Computed values

Q: What does HSE06 give for SnCd4O5 (No. 79)?
A: The calculated band-gap energy is 1.79 eV.

Q: What does HSE06 give for PdTa (No. 129) (+1% uniaxial strain along [100])?
A: The calculated band-gap energy is 0.00 eV.

Task: estimate the TM result for RhBO3 (No. 167).
Answer: calculated band-gap energy 1.38 eV

Measurements on Al2O3 (R-3c) find a band gap of 8.8 eV.
Q: What does r2SCAN give for Al2O3 (C2/m)?
A: The calculated band-gap energy is 5.56 eV.